DFT results

Calculations on Fe4MnO7 [No. 15] with PBE+U yield a volume of 14 Å³/atom.
With r2SCAN meta-GGA, we obtain for KMgLaMoO6 [F-43m] a volume of 12 Å³/atom.
Calculations on Al4GaInN6 [No. 8] (-3% biaxial strain in the (010) plane) with PET-MAD-S 1.6 (machine-learned potential) yield a volume of 11 Å³/atom.
Calculations on BiSbSe3 [No. 160] (-0.5% uniaxial strain along [11-20]) with DFT-LDA yield a volume of 26 Å³/atom.
Calculations on EuGe2Pd2 [No. 129] (+1.5% biaxial strain in the (110) plane) with PET-OMat-S (machine-learned potential) yield a volume of 20 Å³/atom.
Calculations on Al3Co2LiO8 [No. 160] with PBE+U yield a volume of 10 Å³/atom.
When unstrained CSi (27-layer polytype, R3m) is measured, the volume is 10.34 Å³/atom (diffraction). Calculations on 4H-CSi (-0.75% biaxial strain in the (0001) plane) with GFN1-xTB (tight binding) yield a volume of 11 Å³/atom.
Calculations on InAlN2 [P3m1] with DFT-LDA yield a volume of 13 Å³/atom.
Experimentally, unstrained Al2O3 (R-3c) has a volume of 8.47 Å³/atom (diffraction). Calculations on Al2O3 [R-3] (+0.8% biaxial strain in the (0001) plane) with rigid-ion Morse (force field) yield a volume of 9 Å³/atom.
Measurements on LiCaAlF6 (P-31c) find a volume of 11.63 Å³/atom (diffraction). With PET-OMat-S (machine-learned potential), we obtain for LiCaAlF6 [P-31c] a volume of 12 Å³/atom.
With DFT (PBEsol), we obtain for Hf2TiNbO8 [P2] a volume of 13 Å³/atom.
Calculations on C2GeSi [No. 187] (at 4 GPa) with GFN1-xTB (tight binding) (remark: doubtful: it relaxed to a cell whose proportions differ from the given one's by over 8%) yield a volume of 16 Å³/atom.
Calculations on AlAs2In2Sb [No. 44] with r2SCAN meta-GGA yield a volume of 29 Å³/atom.
When OZn (P63mc) is measured, the volume is 11.90 Å³/atom (293 K, diffraction). With PET-MAD-S 1.6+D3(BJ) (machine-learned potential), we obtain for OZn [No. 194] a volume of 13 Å³/atom.
Calculations on ClCu2F [No. 123] (at 4 GPa) with PET-OMAD-S (machine-learned potential) yield a volume of 13 Å³/atom.
With GFN1-xTB (tight binding), we obtain for GaAlAs2 [P3m1] a volume of 23 Å³/atom.
With Stillinger-Weber (force field), we obtain for Zn2SSe [P3m1] a volume of 21 Å³/atom.
Experimentally, unstrained SZn (4-layer polytype, P63mc) has a volume of 19.81 Å³/atom (diffraction). Calculations on 4H-SZn (-0.8% biaxial strain in the (0001) plane) with AM05 yield a volume of 19 Å³/atom.
With DFT (PBEsol), we obtain for As4CsLaNi4 [No. 12] a volume of 19 Å³/atom.
In experiments on Sb (R-3m), the volume is 30.21 Å³/atom (299 K, diffraction). With DFT (PBE), we obtain for rhombohedral Sb [R-3m] a volume of 32 Å³/atom.
With DFT (PBEsol), we obtain for PtCuAl4 [Cmmm] a volume of 17 Å³/atom.
In experiments on Cu2Se (F-43m), the volume is 16.60 Å³/atom (diffraction). Calculations on Cu2Se [Pn-3m] with PET-OMAD-S (machine-learned potential) yield a volume of 23 Å³/atom.
Experiment gives CO2 (Pa-3) at ambient pressure a volume of 14.82 Å³/atom (150 K, diffraction). With DFT (PBEsol), we obtain for alpha-quartz-type CO2 (at 9 GPa) a volume of 7 Å³/atom.
With WC, we obtain for CsCl-type AlIr a volume of 13 Å³/atom.